Computed values

As₂MgSn [R3m], -3% strain applied along the [0001] axis by SCAN → calculated band gap 0.00 eV
cubic BaO₃Zr [Pm-3m], biaxially strained by +1% in the (111) plane by GGA-PBE → unit-cell parameter a 4.243 angstrom, mass per unit volume 6.013 g/cm³, average distance from each atom to its closest neighbor 2.294 angstrom, smallest first-neighbour distance of zirconium 2.121 angstrom, longest Zr–neighbour distance in the first coordination sphere 2.121 angstrom, strain perpendicular to the (111) plane -0.679 % [experiment: unstrained BaO3Zr (cubic, Pm-3m): a = 4.185 Å, density 6.26 g/cm³ (theoretical density)]
GaLiS₂ [P2₁] by GGA-PBEsol → ΔEf -0.99 eV atom⁻¹
Hf₂MgO₆Zn [R3] by GGA-PBE → V/N 11.8 Å³ per atom
HfGeO4 [P-421m], +2.4% biaxial strain in the (001) plane by GGA-PBEsol → strain perpendicular to the (001) plane -1.431 %
spinel Cr₂S₄Zn, -1% strain applied along the [001] axis by r²SCAN → maximum local spin moment 2.763 μ_B
GdKMo₂O₆ [P4/mmm] by PET-OMat-S (machine-learned potential) → bulk modulus B 158 GPa
sillimanite (Al2SiO5) [Pnma] by GGA-PBEsol → unit-cell parameter a 7.680 angstrom, length of lattice vector b 5.777 angstrom, unit cell dimension c 7.505 angstrom, mass per unit volume 3.232 g/cm³, average distance from each atom to its closest neighbor 1.681 angstrom [experiment: a = 7.675, b = 5.775, c = 7.486 Å (diffraction, on the paper's own axes), density 3.23 g/cm³ (sillimanite, mineral specific gravity)]
A15 Mo₃Si [Pm-3n] by r²SCAN (remark: doubtful) → electronic density of states near the Fermi level (within about 0.2 eV) 0.470 states/eV per atom
GaInO₃ [R-3], biaxially strained by +0.8% in the (0001) plane by MACE-MPA-0 (machine-learned potential) → ΔE vs. the undeformed cell 1.577 meV/atom, mean in-plane stress (negative in compression) 2.714 GPa
alpha-BeO₄S, -2% strain applied along the [110] axis by PBE+D3(BJ) → calculated minimum direct band gap 7.311 eV
ZrCl4 [P2/c], -1.2% uniaxial strain along [100] by PET-MAD-S 1.6+D3(BJ) (machine-learned potential) → V/N 27.2 Å³ per atom [experiment: unstrained ZrCl4 (P2/c): volume 27.82 Å³/atom (diffraction)]
Ag [Im-3m] by MS2 → electronic density of states near the Fermi level (within about 0.2 eV) 0.279 states/eV per atom, mean Fermi speed 13.78 10⁵ m/s
CdO₇Zn₆ [Imm2] by GGA-PBEsol → unit-cell parameter a 3.261 angstrom, length of lattice vector b 23.04 angstrom, unit cell dimension c 4.612 angstrom, mass per unit volume 5.910 g/cm³, average distance from each atom to its closest neighbor 1.987 angstrom, smallest first-neighbour distance of oxygen 1.964 angstrom
CGeNbSn [Pmm2] by LDA → electronic density of states near the Fermi level (within about 0.2 eV) 0.595 states/eV per atom, mean Fermi speed 3.830 10⁵ m/s
Fe₂Ga [Cmmm] by GGA-PBEsol → electronic density of states near the Fermi level (within about 0.4 eV) 0.844 states/eV per atom, maximum local spin moment 1.963 μ_B